Computed values

## Ti5O9 in P1
r²SCAN+U results
V/N: 10.7 Å^3/atom
lab value: volume = 10.55 Å³/atom (diffraction)

## ZnNi₃O₇ in R3̄
r2SCAN results
V/N: 10.0 Å^3/atom

## Na₂ScAlS₄ in P2/m
r2SCAN results
V/N: 19.0 Å^3/atom

## SnV₃O₈ in P1
r²SCAN+U results
V/N: 10.3 Å^3/atom